Computed values

Li2Mg5Ga4Te12 in P1; r2SCAN; volume 34.1 Å³/atom
IrPt3Si2 in P-4m2, (112) surface plane; r2SCAN; surface energy 1.98 J/m2
Zn2ScTe4 in C2/m, (201) surface; r2SCAN+rVV10; surface energy 0.29 J/m2
K2BaGe4B14N14 in P3; r2SCAN; computed band gap 1.38 eV
Ni13Rh2O16 in R-3m; r2SCAN+U; energy of formation -1.16 eV/atom
Ra4SnAs4 in P42/nmc; r2SCAN+rVV10; net moment 0.00 μB/atom
BiCu3S3 in P212121; r2SCAN; shear modulus 15 GPa; Young's modulus 41 GPa
Cu3Al2Te5 in Cmc21; r2SCAN; density 5.45 g/cm³; energy above competing phases 12 meV/atom; cohesive energy 3.37 eV/atom; states at Fermi level 0.29 per eV per atom
AlMo31O48 in R3; r2SCAN+U; volume 11.9 Å³/atom
La2RuCu2 in Cmcm, (010) surface plane; RPBE (remark: on (010), next to La and Ru); energy of N2's fragments side by side in RPBE -1.06 eV
Ba2YBiO6 in R-3, (01-12) surface plane; r2SCAN; surface energy 1.04 J/m2
KLuO2 in R-3m; r2SCAN+U ΔSCF, scaled to measurement; estimated energy of Ce³⁺'s lowest 4f-5d absorption 2.26 eV
Pt10As3Te17 in P-1; r2SCAN; density 9.68 g/cm³; energy above competing phases 51 meV/atom; cohesive energy 3.87 eV/atom; states at Fermi level 0.22 per eV per atom
Ba7Al2Bi in Cmc21, (010) surface plane; r2SCAN (remark: on (010), next to Al and Ba); barrier to splitting adsorbed N2 in r2SCAN 0.82 eV; energy of N2's fragments side by side in r2SCAN -3.69 eV
TaNiAs in Pnma, (100) surface, no spin; r2SCAN; surface energy 1.58 J/m2
MnIn18Ga17As35Se in Pm; r2SCAN+rVV10; volume 25.3 Å³/atom
CuMgHgAlTe4 in I-4; r2SCAN; binding energy of a hydrogen-like donor 13.6 meV; orbital radius of a hydrogen-like donor 44.6 Å; static permittivity that screens a point charge 11.9
Co2Al9 in P21/c; r2SCAN; energy of formation -0.28 eV/atom; vs experiment: formation enthalpy = -330 kJ/mol
CuGa2Si4O12 in C2; r2SCAN+U+rVV10; volume 11.6 Å³/atom
MgSi2O5 in Pnna; HSE06; computed least direct gap 6.84 eV
LiY2SbO6 in P21/c; r2SCAN; bulk modulus 110 GPa
double perovskite tricalcium tungstate; r2SCANh; volume 12.8 Å³/atom; vs experiment: volume = 12.91 Å³/atom (diffraction)
Ag2Co2O7 in Fd-3m; r2SCAN; largest atomic moment 0.77 μB; magnetisation 0.31 T; size of the spin polarisation at Fermi level 77 %; lead of parallel spins over the best other order 51 meV per magnetic atom
WRu6Si in P-6m2; r2SCAN; largest atomic moment 0.32 μB; magnetisation 0.18 T; size of the spin polarisation at Fermi level 28 %; lead of parallel spins over the best other order 5 meV per magnetic atom